Calculated properties

We ran PET-OMat-S (machine-learned potential) on La2RuPd [No. 38] and found that its bulk modulus B0 is 62 GPa.

When Ru2CuPtO8 [No. 71] ((100) plane strained biaxially by -0.5%) is calculated with PBEsol, the lowest optical phonon frequency at Γ (imaginary shown as negative) is 56.84 cm⁻¹.

When PbSi3Ge4 [No. 160] is calculated with mBEEF (remark: doubtful: it includes the strain energy of another functional's geometry), the formation energy per atom is 0.15 eV atom⁻¹.

We ran r2SCAN on BaMgAu [No. 129] and found that its length of lattice vector a is 4.463 Å, its unit-cell parameter c is 9.254 Å, its volumetric mass density is 6.462 g/cc and its nearest-neighbor distance averaged over all atoms is 3.009 Å.

We ran GAM on HfTiGeSi3 [No. 5] and found that its electronic density of states near the Fermi level (within about 0.4 eV) is 0.323 states/eV per atom.

When VFeSb [No. 194] (-3% strain applied along the [1-100] axis) is calculated with SevenNet-0 (machine-learned potential) (remark: doubtful: the cells may differ in a second way, such as a distortion that only some of them made, so their differences needn't come from the stated change), the strain energy is -16.38 meV/atom and the longitudinal stress in uniaxial tension (+) or compression (−) is 7.966 GPa.

We ran GW (G0W0@r2SCAN) on alpha-V2O5 [No. 59] (+1.5% strain applied along the [010] axis) and found that its calculated band gap Eg is 3.50 eV. Experimentally, unstrained V2O5 (orthorhombic Pmmn) has an optical gap of 2.08 eV (powder, 300 K, UV-vis diffuse reflectance).

When half-Heusler ZrRhSb ((110) plane strained biaxially by +1.5%) is calculated with PBEsol, the mean atomic volume is 20.7 Å3/atom.

We ran PBEsol on CaGeN [No. 129] (+3% strain along [001], no Poisson relaxation) (remark: without LO-TO splitting) and found that its highest-frequency Γ mode without LO–TO splitting is 682 cm⁻¹.

We ran rev-vdW-DF2 on Cu2CdGeTeSSe2 [Cm] and found that its mixing energy relative to Cu2CdGeS2Se2 and Cu2CdGeTe2Se2 in the Fmm2 structure is -0.882 meV/atom.

We ran r2SCAN on SnPb3SSe3 [No. 25] and found that its formation energy per atom is -0.61 eV atom⁻¹.

We ran HISS on LaPdGe2Si [I4mm] (-2% biaxial strain in the (100) plane) and found that its calculated band gap Eg is 0.00 eV.

We ran r2SCAN on Ti2Pt2Cu2InAl [P-4m2] and found that its mean atomic volume is 15.0 Å3/atom.

We ran LDA on ordered Ba0.8Sr0.2O [No. 87] (+1.12% shear deformation between [110] and [001]) and found that its calculated minimum direct band gap is 2.017 eV.

We ran PBEsol on KCdSbI5Br [P1] and found that its electron effective mass is 0.85 m_e.

We ran r2SCAN on RbTlPdF3Br [Pm] (-2% biaxial strain in the (001) plane) and found that its strain energy is 2.775 meV/atom and its mean biaxial stress (tension positive) is -1.014 GPa.